Computed values

Formula; Symmetry; Case; Functional; Remark; Result; lab value
CaIrInSn; No. 36; 2 GPa; DFT (PBEsol); -; bulk elastic modulus 94 GPa; -
Na2CdSnCl6; No. 146; -; PET-OMat-S (machine-learned potential); -; "Hill shear modulus 9.06 GPa; VRH Young's modulus 24.38 GPa; C11 37.81 GPa; C12 20.72 GPa; C13 20.61 GPa; C33 36.03 GPa"; -
C4H6N4O3S2; P-1; -; rVV10; -; formation enthalpy -0.33 eV per atom; -
Nb3MoSe2Te6; No. 156; -; rev-vdW-DF2; -; average volume per atom 25.0 Å^3/atom; -
Ca4AgSnN2; Amm2; -1.2% uniaxial strain along [001]; DFT (r2SCAN); -; "lattice constant a 4.977 Å; lattice parameter b 3.554 Å; unit-cell edge length c 19.18 Å; ρ 4.061 g/cm³; mean nearest-neighbour distance 2.486 Å; minimum distance from Ca to its nearest neighbors 2.375 Å"; -
Al2FeCu2; No. 139; -; DFT (r2SCAN); -; DOS near EF (about ±0.2 eV) 0.318 states/eV per atom; -
Nb5WCo4; No. 123; under uniaxial strain of +1.5% in the [001] direction, other dimensions fixed; HISS; -; calculated E_gap 0.00 eV; -
HgCdSTe; R3m; +2% biaxial strain in the (0001) plane; M08-SO; -; calculated E_gap 1.64 eV; -
wolframite-type MnMoO4; P2/c; on the lattice of MgMoO4; AM05; -; highest spin magnetic moment among all atomic sites 4.186 μB; -
Ba2AlO4; No. 139; same cell size and shape as Ba2InO4; DFT (LDA); -; DOS near EF (about ±0.2 eV) 0.984 states/eV per atom; -
Cu2HgSnS2Se2; P1; at 1 GPa; DFT (r2SCAN); -; average volume per atom 22.6 Å^3/atom; -
ZrSe; No. 189; -; DFT (r2SCAN); -; bulk elastic modulus 104 GPa; -
Al2AsSb; No. 160; -; DFT (LDA); -; average volume per atom 25.3 Å^3/atom; -
Nb2Hf2C3; No. 160; same cell size and shape as Cr2Hf2C3; SG4; -; calculated E_gap 0.00 eV; -
tetragonal perovskite strontium tin oxide; -; (001) biaxial strain, ε = +3%; BLYP+D3(BJ); -; calculated E_gap 1.24 eV; unstrained SrSnO3 (perovskite, Pnma): optical gap 4.06 eV
CrPt; Pmma; -; DFT (r2SCAN); "not the ground state; doubtful"; average volume per atom 13.2 Å^3/atom; -
Ba2ZnS3; No. 62; -; hybrid DFT (HSE06); -; average volume per atom 26.9 Å^3/atom; volume 26.74 Å³/atom (diffraction)
MgGa2GeO6; No. 148; -; hybrid DFT (HSE06); -; "strong-absorption onset (α = 10 μm⁻¹) 6.194 eV; power reflection coefficient at 589 nm 7.743 %; RI at 589 nm 1.771; imaginary refractive index (589 nm) 0.000; RI at 193 nm 2.026; imaginary refractive index (193 nm) 0.162"; -
Pb3Si3N8; P-6; -1.6% biaxial strain in the (0001) plane; DFT (r2SCAN); -; average volume per atom 13.4 Å^3/atom; -
C2N2Te3; No. 62; -; PBE0; -; calculated E_gap 2.97 eV; -
Mn2IrN; P-6m2; -; DFT (r2SCAN); -; average volume per atom 10.0 Å^3/atom; -
Li2MgF4; No. 65; -; AM05; -; electron effective mass m* 0.65 m_0; -
Hf4Zr2FeAs2; No. 38; -1% axial strain in the [010] direction; PBEsol+DMFT; -; "largest long-lived d-shell local moment in the paramagnetic state 0.312 μB; largest instantaneous d-electron local moment 1.766 μB; quasiparticle mass enhancement factor m*/mb 1.094"; -
Co5Cu3; R-3m; +0.75% biaxial strain in the (0001) plane; BEEF-vdW; -; "DOS near EF (about ±0.2 eV) 1.085 states/eV per atom; spin polarization near the Fermi level -74.51 %; highest spin magnetic moment among all atomic sites 1.646 μB"; -